Computed values

Task: estimate the DFT (PBE) result for Ge3 Si2 Sn1 (I-4m2, tetragonal) (-0.75% isotropic strain within the (001) plane).
Answer: V/N 24.3 A^3/atom

Task: estimate the DFT (PBEsol) result for O8 Sn3 Zn2 (P63mc, hexagonal) (-1% isotropic strain within the (0001) plane).
Answer: lattice parameter along the a axis 6.205 angstrom, c-axis length 9.411 angstrom, density 6.507 g/cc, mean nearest-neighbour distance 2.023 angstrom, shortest O–X distance (X in the first shell) 1.991 angstrom and longest O–X distance (X = first-shell neighbor) 2.259 angstrom

Q: What does HSE06@PBE give for Al4 P1 Sb3 (P-4m2, tetragonal)?
A: The calculated lowest direct bandgap is 1.403 eV.

Task: estimate the r2SCAN meta-GGA result for a nanosheet of S1 Te2 Y2.
Answer: ionization potential 6.03 eV

Q: What does MACE-MPA-0 (machine-learned potential) give for PdNi3 (Cmmm) (-1.2% biaxial strain in the (100) plane)?
A: The elastic strain energy is 3.985 meV/atom and the mean biaxial stress (tension positive) is -4.415 GPa.

Task: estimate the WC result for Fe4CoNi2 (R-3m) (remark: doubtful: it includes the strain energy of another functional's geometry).
Answer: ΔHf 0.03 eV per atom

Q: What does DFT (PBE) give for Ruddlesden–Popper bilayer strontium ruthenate (I4/mmm, tetragonal)?
A: The ΔHf is -1.96 eV per atom.

Task: estimate the DFT-LDA result for 1T-hafnium disulphide (P-3m1, trigonal) (-3% isotropic strain within the (0001) plane).
Answer: min. optical phonon freq. at Γ (imag. as negative) 153.3 cm^-1

Task: estimate the r2SCAN meta-GGA result for Ge1 Li2 Mo1 O6 (R-3, rhombohedral) (under 6 GPa pressure).
Answer: volume change -3.228 %

Q: What does PET-OMAD-S (machine-learned potential) give for Nb1 Si4 W1 (Amm2, orthorhombic) (-1.2% isotropic strain within the (010) plane)?
A: The elastic strain energy is 4.689 meV/atom and the mean biaxial stress (tension positive) is -5.140 GPa.

Q: What does PET-MAD-S 1.6 (machine-learned potential) give for Be4 Cd1 S5 (R3m, rhombohedral)?
A: The single-crystal elastic constant C44 is 37.94 GPa.

Task: estimate the PBEsol+D3 result for trigonal selenium (P3221, trigonal).
Answer: calculated lowest direct bandgap 0.210 eV
In experiments on it, the smallest direct gap is 1.95 eV (at an unstated temperature).

Q: What does DFT (PBE) give for SrPbSnTiO6 (I-4) (+1.5% biaxial strain in the (100) plane)?
A: The calculated band gap is 2.77 eV.

Task: estimate the HSEsol result for YLuAl2O6 (I-42m).
Answer: calculated band gap 5.37 eV

Q: What does optB88-vdW give for bismuth (P4/nmm, tetragonal) (under 0.5 GPa pressure) (remark: doubtful)?
A: The ⟨vF⟩ is 12.88 10⁵ m/s.

Q: What does DFT (PBE) give for Al2 As3 Ga1 (P3m1, trigonal)?
A: The density is 4.085 g/cc, the mean nearest-neighbour distance is 2.482 angstrom, the lattice parameter along the a axis is 4.058 angstrom, the c-axis length is 9.934 angstrom and the average nearest-neighbor distance at the 4-coordinate As site is 2.484 angstrom.

Q: What does r2SCAN meta-GGA give for Sc2NAs (P3m1)?
A: The electron effective mass m* is 1.03 m_e.

Q: What does DFT (PBEsol) give for Mo3 Re7 (P3m1, trigonal) (under 10 GPa pressure)?
A: The N(E) within ~0.2 eV of EF is 0.963 states/eV per atom.

Task: estimate the SCAN result for Ag1 Al4 Cu1 (I422, tetragonal).
Answer: N(E) within ~0.2 eV of EF 0.332 states/eV per atom

Task: estimate the SCAN result for Co3 Fe1 Nb2 (P63/mmc, hexagonal).
Answer: N(E) within ~0.4 eV of EF 1.143 states/eV per atom, spin polarization near the Fermi level -5.53 % and maximum atom-resolved spin moment 2.693 Bohr magnetons

Q: What does PBE0 give for cubic barium fluoride?
A: The calculated band gap is 9.31 eV.
As measured, BaF2 (Fm-3m) has a band gap of 10.59 eV (fluorite, low temperature).

Q: What does DFT (PBEsol) give for Ca1 Cr1 Nb1 O6 Pb1 (F-43m, cubic)?
A: The calculated band gap is 0.38 eV.

Task: estimate the r2SCAN meta-GGA result for Ba1 Ca2 Mn2 O7 (Cmcm, orthorhombic).
Answer: maximum atom-resolved spin moment 2.770 Bohr magnetons

Q: What does CHGNet 0.3.0+D3(BJ) (machine-learned potential) give for half-Heusler YNiBi (F-43m, cubic) (remark: without LO-TO splitting)?
A: The highest phonon wavenumber at q = 0 (without LO–TO splitting) is 138 cm^-1.

Task: estimate the DFT (PBEsol) result for As3 Cd2 I1 (C2/c, monoclinic) (+3% isotropic strain within the (001) plane).
Answer: V/N 27.2 A^3/atom
When unstrained As3 Cd2 I1 (C2/c) is measured, the volume is 26.35 Å³/atom (diffraction).

Q: What does DFT (PBEsol) give for a sheet of TaMoS4 (+1.6% biaxial strain in its plane)?
A: The calculated band gap is 0.00 eV.

Q: What does SevenNet-l3i5 (machine-learned potential) give for C3 Cr1 Nb1 Ta1 (I4mm, tetragonal)?
A: The V/N is 10.7 A^3/atom.

Q: What does DFT (PBEsol) give for In1 Ni2 O6 Sb1 (R3, rhombohedral) (-2% isotropic strain within the (0001) plane)?
A: The out-of-plane strain ε⊥ for the (0001) orientation is 2.359 %.

Task: estimate the DFT-LDA result for Ga2 Se1 Te1 (P-6m2, hexagonal) (+1.2% isotropic strain within the (0001) plane) (remark: without LO-TO splitting).
Answer: highest phonon wavenumber at q = 0 (without LO–TO splitting) 296 cm^-1

Q: What does PET-OMat-S (machine-learned potential) give for aluminum antimonide (under 4.5 GPa pressure)?
A: The V/N is 28.0 A^3/atom.
In experiments on AlSb (F-43m) at ambient pressure, the volume is 28.86 Å³/atom (diffraction).

Q: What does DFT (PBEsol) give for Li8 O6 Ti1 (R-3, rhombohedral) (under 9 GPa pressure) (remark: doubtful)?
A: The electron effective mass m* is 3.53 m_e.

Task: estimate the r2SCAN meta-GGA result for Cd2 S1 Se1 (P3m1, trigonal) (P3m1-ordered, unlike-pair fraction 17%) (remark: doubtful: it includes the strain energy of another functional's geometry).
Answer: energy relative to the P3m1 ordering with 33% unlike pairs -0.465 meV/atom